Simulation summary

PBE+D3(BJ) gives a sheet of Sn2Pt2S7Se (space group Cm) (1 layer) (remark: doubtful) an ionization potential of 6.29 eV.

rSCAN predicts that a two-dimensional (2D) nanosheet of molybdenum sulfide (MoS2) has an ionization potential of 6.17 eV.

PBEsol gives a two-dimensional (2D) nanosheet of BiP2V3C6 (remark: doubtful) an ionization potential of 5.85 eV.

optB86b-vdW predicts that a chalcopyrite ZnGeAs2(110) slab (8.1 Å slab) has an ionization potential of 5.08 eV.

PBE predicts that an ordered HgS0.5Te0.5(11-20) slab (space group R3m, No. 160) (4.4 Å slab) has an ionization potential of 5.21 eV.

HSE06@PBE gives a 2H-SiC(11-20) slab (space group P6_3mc, No. 186) (7.7 Å thick hydrogen-passivated film) an ionization potential of 5.79 eV.

PBE predicts that the (100) facet of strontium hafnium titanium oxide (Sr2HfTiO6) (space group I4/m, No. 87) (8.4 Å slab) has an ionization potential of 6.06 eV.

PBEsol gives the (100) surface of rutile GeO2 (space group P42/mnm) (11.1 Å film) an ionization potential of 8.34 eV.

HSE06 gives the (110) facet of potassium sodium lithium telluride (KNaLi2Te2) (space group Pmma, No. 51) (7.0 Å slab) an ionization potential of 4.92 eV.

HSE06 gives a CdHgSSe(11-20) slab (space group R3m, No. 160) (6.4 Å slab) an ionization potential of 6.09 eV.

rev-vdW-DF2 predicts that the (001) facet of neighborite (NaMgF3) (10.7 Å slab) has an ionization potential of 8.15 eV.

LDA predicts that a two-dimensional (2D) nanosheet of MoSeTe (space group P6_3mc, No. 186) (number of layers: 1) (remark: doubtful) has an ionization potential of 5.74 eV.

PBE predicts that a sheet of BiSbS2Te has an ionization potential of 5.98 eV.

PBE+D3(BJ) predicts that a two-dimensional (2D) nanosheet of InSb3Te6 (space group Cm, No. 8) (number of layers: 1) (remark: doubtful) has an ionization potential of 5.02 eV.

PBE gives a Ga2NAs(11-20) slab (space group P3m1, No. 156) (7.1 Å slab) an ionization potential of 4.87 eV.

PBEsol predicts that a two-dimensional (2D) nanosheet of hafnium tin selenide (HfSn2Se6) (space group C2/m, No. 12) (layer count 2) has an ionization potential of 5.95 eV.

SCAN gives a TiSiO4(010) slab (space group Cmmm, No. 65) (15.9 Å slab) an ionization potential of 7.89 eV.

LDA gives a two-dimensional (2D) nanosheet of gallium sulfide (GaS) (space group P6_3mc, No. 186) (layer count 3) an ionization potential of 5.93 eV. As measured, GaS (P63/mmc) has an ionisation energy of 6.5 eV (ultraviolet photoemission in ultrahigh vacuum).

LDA predicts that a two-dimensional (2D) nanosheet of manganese platinum selenide (MnPtSe4) has an ionization potential of 5.59 eV.

PBEsol predicts that a CdAs2O6(11-20) slab (space group P-31m, No. 162) (9.8 Å slab) has an ionization potential of 7.67 eV.

PBEsol gives a GeSi2N4(010) slab (space group P2_1/m, No. 11) (4.4 Å slab) an ionization potential of 5.98 eV.

PBE gives an alpha-Sn(001) slab (14.9 Å thick hydrogen-passivated film) an ionization potential of 4.72 eV.

r²SCAN+rVV10 gives a sheet of GeS2 (space group P42/nmc) (2 layers) an ionization potential of 5.91 eV.

PBEsol gives a sheet of PtS2 an ionization potential of 6.30 eV.

r2SCAN predicts that the (11-20) facet of hafnium molybdenum nitride (HfMoN2) (space group P-6m2, No. 187) (4.5 Å slab) has an ionization potential of 3.62 eV.

HSE06@PBE gives a Ge5Si(010) slab (space group Imm2, No. 44) (6.0 Å thick hydrogen-passivated film) an ionization potential of 5.09 eV.

PBEsol gives a two-dimensional (2D) nanosheet of hafnium tin sulfide (Hf2SnS6) an ionization potential of 6.49 eV.

PBE gives a sheet of 1T-HfS2 (space group P-3m1) (1 layer) an ionization potential of 6.38 eV.

PBEsol predicts that the (11-20) facet of lanthanum yttrium oxide (LaYO3) (space group P3m1, No. 156) (3.8 Å slab) has an ionization potential of 4.44 eV.

HSE06@PBE gives an ordered Mg0.25Zn0.75O(010) slab (space group Cm, No. 8) (4.9 Å slab) an ionization potential of 7.32 eV.

r2SCAN gives a (001) film of RbF (about 11 Å thick, with K for the outermost Rb) an ionization potential of 6.46 eV.

PBE gives an ordered Sn0.25Ge0.75(11-20) slab (space group P3m1, No. 156) (4.2 Å thick hydrogen-passivated film) an ionization potential of 5.33 eV.